{"compound": "ThCr2Si2-type BaRu₂As₂", "method": "CHGNet 0.3.0 (machine-learned potential)", "volume per atom [A^3/atom]": 21.9}
{"compound": "TiCoPtAl", "space_group": "#216", "system": "uniaxially strained by +2.4% along [001]", "method": "OFR2", "volume per atom [A^3/atom]": 13.8}
{"compound": "La₃Fe₂Ge₂", "space_group": "#71", "method": "r2SCAN", "volume per atom [A^3/atom]": 23.3}
{"compound": "BeTiIrGa", "space_group": "F-43m", "method": "SCAN", "volume per atom [A^3/atom]": 13.1}
{"compound": "GaAl₃SbAs₃", "space_group": "#156", "method": "PBEsol", "volume per atom [A^3/atom]": 24.4}
{"compound": "AgSnSb", "space_group": "#156", "system": "+0.5% (0001) biaxial strain", "method": "vdW-DF-C09", "remark": "doubtful: it relaxed to a cell whose proportions differ from the given one's by over 8%", "volume per atom [A^3/atom]": 25.0}
{"compound": "Fe₂Pd₉Bi", "space_group": "#139", "method": "SevenNet-0 (machine-learned potential)", "remark": "not the ground state", "volume per atom [A^3/atom]": 15.9}
{"compound": "C₆H₆F₈O₆", "space_group": "#15", "system": "P = 4 GPa", "method": "r2SCAN+D3(BJ)", "volume per atom [A^3/atom]": 8.6, "measured": "C6H6F8O6 (C2/c) at ambient pressure: volume = 11.06 Å³/atom (293 K, diffraction)"}
{"compound": "RuNi₂Si₂", "space_group": "#139", "method": "PBEsol", "volume per atom [A^3/atom]": 12.1}
{"compound": "rocksalt gallium nitride", "method": "PBEsol", "volume per atom [A^3/atom]": 9.4, "measured": "GaN (P63mc): volume = 11.52 Å³/atom (diffraction)"}
{"compound": "BaCaMn4Sb4", "space_group": "Pm", "method": "r2SCAN", "remark": "doubtful: it relaxed to a cell whose proportions differ from the given one's by over 8%", "volume per atom [A^3/atom]": 26.3}
{"compound": "Mo₄Mn₅CrNi₂", "space_group": "#12", "method": "HSE06", "volume per atom [A^3/atom]": 12.0}
{"compound": "TiNb2NiSi4", "space_group": "Pm", "method": "HSE06", "volume per atom [A^3/atom]": 14.5}
{"compound": "Sc4SnSe3", "space_group": "Cmmm", "system": "-0.75% biaxial strain in the (010) plane", "method": "HSE06", "volume per atom [A^3/atom]": 21.2}
{"compound": "HfSnPtSe₆", "space_group": "#156", "method": "r2SCAN+D3(BJ)", "volume per atom [A^3/atom]": 24.3}
{"compound": "rock-salt HgS", "space_group": "Fm-3m", "method": "r2SCAN+D3(BJ)", "volume per atom [A^3/atom]": 20.7, "measured": "HgS (F-43m): volume = 25.05 Å³/atom (diffraction)"}
{"compound": "bcc Fe", "space_group": "Im-3m", "system": "-1.6% uniaxial strain along [111]", "method": "PBEsol", "volume per atom [A^3/atom]": 10.7, "measured": "unstrained Fe (Im-3m): volume = 11.73 Å³/atom (diffraction)"}
{"compound": "ScBN2", "space_group": "P3m1", "method": "WC", "volume per atom [A^3/atom]": 10.0}
{"compound": "Nb₃Mo₁₃", "space_group": "#38", "method": "r2SCAN", "volume per atom [A^3/atom]": 16.0}
{"compound": "Cu₂CdGeSe₂Te₂", "space_group": "#5", "system": "-0.8% (010) biaxial strain", "method": "MACE-MPA-0 (machine-learned potential)", "volume per atom [A^3/atom]": 26.7}
{"compound": "C₁₀H₁₂N₄O₅Se", "space_group": "#1", "method": "r2SCAN+D3(BJ)", "volume per atom [A^3/atom]": 9.3}
{"compound": "Ag₄CdHgSn₂S₄Se₄", "space_group": "#1", "method": "PBEsol", "volume per atom [A^3/atom]": 25.5}
{"compound": "Hg6S4SeTe", "space_group": "P3m1", "system": "-3% uniaxial strain along [11-20]", "method": "LDA", "volume per atom [A^3/atom]": 26.5}
{"compound": "h-BN", "space_group": "P63/mmc", "system": "-1.2% uniaxial strain along [1-100]", "method": "rev-vdW-DF2", "volume per atom [A^3/atom]": 8.8, "measured": "unstrained BN (P63/mmc): volume = 9.04 Å³/atom (diffraction)"}